Calculated properties

According to DFT-LDA, a Pb$_{2}$SeTe(100) slab [No. 141] (12.6 Å thick layer) has a calculated minimum direct band gap of 0.974 eV. As measured, bulk PbSe0.5Te0.5 (alloy, Fm-3m) has a band gap of 0.3 eV (300 K, optical gap).
At the DFT-LDA level, a MgSc$_{5}$Ir$_{4}$(110) slab [No. 123] (8.9 Å thick layer) shows a calculated electronic band gap of 0.00 eV.
According to HSE06+D3(BJ), the neutral S$_\text{i}$ defect in Hf$_{3}$ZrS$_{6}$Se$_{2}$ [No. 6] (supercell of 24 atoms) has a calculated largest gap near E$_{F}$ of 1.464 eV and a calculated HOMO-LUMO energy gap ΔE$_{HL}$ of 1.464 eV.
According to HSE06 hybrid DFT, a HfNb$_{2}$TiO$_{8}$(100) slab [No. 35] (10.1 Å thick layer) (remark: doubtful: the cells may differ in a second way, such as a distortion that only some of them made, so their differences needn't come from the stated change) has a total magnetic moment per atom of 0.11 μ_B/atom.
At the optB86b-vdW level, the Zr$_\text{Ca}$ defect in Ca$_{2}$RuZn$_{3}$ [No. 166] (substituted fraction x = 1/8) (remark: doubtful: it includes the strain energy of another functional's geometry) shows a substitutional energy of 0.12 eV.
At the DFT (PBEsol) level, the Zn$_\text{In}$ defect (next to 1 In and 11 Pd) in Pd$_{13}$In$_{3}$ [No. 38] (substituted fraction x = 1/6) shows a substitutional energy of 0.48 eV.
At the DFT (PBEsol) level, the (010) surface of MgSnPAs [Cc] (4.2 Å film) shows an ionization potential of 5.57 eV.
At the DFT (PBEsol) level, YScGa2O6 [P-3] shows a V/N of 11.5 Å³/atom.
At the PET-OMAD-S (machine-learned potential) level, an Ag$_{7}$Cu$_{3}$(110) slab [No. 99] (6.0 Å thick layer) shows an E$_{surf}$ of 1.28 J/m².
According to HSE06 hybrid DFT, Rh$_{2}$Pt [No. 62] has an electronic DOS in a window of about ±0.4 eV centered on the Fermi energy of 1.116 states/eV per atom.
At the HSE12s level, the (101) surface of CoCuSn4 [P4/mmm] (3.6 Å film) (remark: doubtful: the cells may be in different spin or electronic states, so their differences needn't come from the stated change) shows an E$_{vac}$ − E$_{F}$ of 4.25 eV.
At the r2SCAN meta-GGA level, the Si$_\text{Ga}$ defect in Au$_{9}$Ga$_{2}$Bi [No. 191] (substituted fraction x = 1/6) shows an a-axis lattice constant of 8.816 Å, a cell length c of 3.308 Å, an average bond length at the dopant site (9 nearest neighbors) of 2.702 Å and a change in average atomic volume of -0.263 %.
According to r2SCAN meta-GGA, the neutral Ge$_\text{Au}$ defect in CaAuAl$_{4}$Ge$_{2}$ [No. 166] (32-atom host supercell, chemical potentials taken from the elemental phases) has an E$_{form}$ of 1.93 eV.
According to LDA (VWN), the Cu$_\text{Mo}$ defect in AlB2-type molybdenum diboride (x_Cu = 25%) has an electronic DOS in a window of about ±0.4 eV centered on the Fermi energy of 0.436 states/eV per atom.
According to BEEF-vdW, the neutral V$_\text{S}$ defect (site 2 of 2) in Sc$_{8}$CS$_{4}$ [No. 166] (supercell of 26 atoms) has an electronic DOS in a window of about ±0.4 eV centered on the Fermi energy of 0.722 states/eV per atom.
According to DFT (PBEsol), the neutral Ca$_\text{i}$ defect in Ca$_{5}$P$_{3}$H [No. 193] (36-atom host supercell, chemical potentials taken from the elemental phases) has an E$_{form}$ of 3.06 eV.